First-principles data

[HSE06] TiHfTaGe₆ (#3): atomic volume = 16.3 Å3/atom
[PBEsol] Ag₂HgSnTe₄ (#121): bulk modulus B = 45 GPa
[PBEsol] Ta₅Rh (#12): atomic volume = 16.9 Å3/atom
[HSE06] FrKCl₂ (#166): lowest q = 0 optical phonon frequency ν_opt (minus sign if imaginary) = 56.72 cm⁻¹
[r2SCAN] MgAl2O4 spinel (Fd-3m), -0.8% uniaxial strain along [110]: atomic volume = 9.4 Å3/atom [experiment: unstrained MgAl2O4 (Fd-3m): volume = 9.45 Å³/atom (diffraction)]
[PBEsol] Li₂InAlSeS₃ (#1), (001) in-plane biaxial strain of +1.6%: strain energy Es = 1.233 meV atom⁻¹, mean in-plane normal stress in the tension-positive convention = 0.556 GPa
[PET-OMAD-S (machine-learned potential)] Au2Al2SSe3 (C2) (remark: without LO-TO splitting): highest Γ-point phonon frequency = 384 cm⁻¹
[PBEsol] NaSbSe2 (R-3m) (remark: without LO-TO splitting): highest Γ-point phonon frequency = 190 cm⁻¹
[r2SCAN+SOC] Rb₂ZnF₆ (#225): E_form = -2.19 eV per atom
[r2SCAN] Rb₂AuAgTe₂ (#12): static dielectric constant ε0 = 7.4
[vdW-DF-cx] ZrTiTa₂Si₂ (#99) (remark: doubtful: it includes the strain energy of another functional's geometry): E_form = -0.62 eV per atom
[r2SCAN] InAu₂Sb (#166), +2.4% axial strain along [1-100] at fixed cross-section: density of electronic states g(E) within roughly 0.2 eV on either side of the Fermi level = 0.440 states/eV per atom, mean magnitude of the group velocity on the Fermi surface = 10.93 10⁵ m/s, strain energy Es = 4.577 meV atom⁻¹, stress along the uniaxial loading direction (positive for tension) = 2.628 GPa